First-principles data

LDA predicts that GePbC2 [P-6m2] has a cell volume per atom of 16.9 Å3/atom.

Experimentally, Se (P21/c) has a volume of 29.25 Å³/atom (150 K, diffraction). PBE+D3 gives selenium (Se) [C2/m] a cell volume per atom of 22.5 Å3/atom.

PBE predicts that HfZr3O8 [P-4m2] has a cell volume per atom of 11.5 Å3/atom.

PBEsol predicts that PbMg5S3Se3 [Cm] has a cell volume per atom of 25.8 Å3/atom.

vdW-DF gives AgBS2 [R3m] a cell volume per atom of 18.0 Å3/atom.

GFN1-xTB (tight binding) predicts that ordered Si0.5Ge0.5 [Pmma] has a cell volume per atom of 23.1 Å3/atom.

PBE+D3(BJ) predicts that KCuH3 [I4/mcm] has a cell volume per atom of 11.1 Å3/atom.

PBE+rVV10L predicts that tin(IV) nitride (Sn3N4) [I-43d] has a cell volume per atom of 14.9 Å3/atom.

LDA gives TiHf2NbO8 [Cmm2] a cell volume per atom of 11.5 Å3/atom.

LDA predicts that Pb3SnSe4 [P4/mmm] has a cell volume per atom of 26.6 Å3/atom.

EAM (force field) gives CuZr [Cm] (-1% biaxial strain in the (100) plane) (remark: doubtful: it relaxed to a cell whose proportions differ from the given one's by over 8%) a cell volume per atom of 18.0 Å3/atom.

MACE-MPA-0 (machine-learned potential) gives Fe2PtNi [Cmmm] (-1.5% biaxial strain in the (010) plane) a cell volume per atom of 12.8 Å3/atom.

PET-OMAD-S (machine-learned potential) predicts that Al4HfZrC5 [R3m] (under 6 GPa pressure) has a cell volume per atom of 11.4 Å3/atom.

Experiment gives AuTi3 (Pm-3m) a volume of 17.83 Å³/atom (diffraction). PET-OMAD-S (machine-learned potential) predicts that alpha-AuTi3 [Pm-3m] has a cell volume per atom of 16.2 Å3/atom.

PBEsol predicts that CrTiVN3 [P3m1] (remark: doubtful: this method may have relaxed the cell to another structure than the given one) has a cell volume per atom of 8.6 Å3/atom.

Measurements on SrSnO3 (Pnma) find a volume of 13.07 Å³/atom (diffraction). PBEsol+D3(BJ) gives strontium stannate (SrSnO3) [Cmcm] a cell volume per atom of 12.9 Å3/atom.

Experimentally, NaAlSi (P4/nmm) has a volume of 21.03 Å³/atom (diffraction). PBE predicts that NaAlSi [P4/nmm] has a cell volume per atom of 20.9 Å3/atom.

GFN1-xTB (tight binding) predicts that Ti4NbN5 [C2/m] (under biaxial strain of +2.25% in the (100) plane) has a cell volume per atom of 8.8 Å3/atom.

PBEsol predicts that VNbO4 [Cmmm] (under biaxial strain of +2% in the (010) plane) has a cell volume per atom of 11.1 Å3/atom.

PET-OMat-S (machine-learned potential) predicts that HfVSi2 [Cmmm] has a cell volume per atom of 15.4 Å3/atom.

Measurements on AlAs (F-43m) find a volume of 22.67 Å³/atom (diffraction). revPBE+D3 predicts that WZ aluminum arsenide has a cell volume per atom of 23.1 Å3/atom.

r2SCAN predicts that BaCaHfZrO6 [I-4] has a cell volume per atom of 13.8 Å3/atom.

PET-MAD-S 1.6 (machine-learned potential) gives ScTaP2 [P3m1] a cell volume per atom of 17.4 Å3/atom.

PBE+D3(BJ) predicts that CuBiBr2I2 [P2/m] (under 4.5 GPa pressure) has a cell volume per atom of 27.6 Å3/atom.

Measurements on NaCrSe2 (R-3m) find a volume of 20.50 Å³/atom (300 K, diffraction). LDA gives NaCrSe2 [R-3m] a cell volume per atom of 19.4 Å3/atom.

PBEsol gives Ca2TiPtO6 [C2/m] (under biaxial strain of -1% in the (010) plane) a cell volume per atom of 10.9 Å3/atom.

In the lab, unstrained TiN (Fm-3m) shows a volume of 9.51 Å³/atom (diffraction). PBE predicts that osbornite (titanium mononitride) (under biaxial strain of +2.4% in the (001) plane) has a cell volume per atom of 9.9 Å3/atom.

Experimentally, unstrained CeO2 (Fm-3m) has a volume of 13.18 Å³/atom (298 K, diffraction). CHGNet 0.3.0+D3(BJ) (machine-learned potential) predicts that cubic cerium dioxide (under biaxial strain of +1.5% in the (111) plane) has a cell volume per atom of 13.5 Å3/atom.

PBE gives TiNbSi4 [Amm2] (-1.5% biaxial strain in the (001) plane) a cell volume per atom of 14.4 Å3/atom.

PBEsol gives Al3Ga2P3As2 [R3m] a cell volume per atom of 21.3 Å3/atom.

PET-MAD-S 1.6 (machine-learned potential) predicts that TaW2Mo2C5 [P-6m2] (P-6m2 ordering, 7% unlike pairs) has a cell volume per atom of 10.7 Å3/atom.

WC gives Sr2SnTiO6 [I4/m] a cell volume per atom of 12.5 Å3/atom.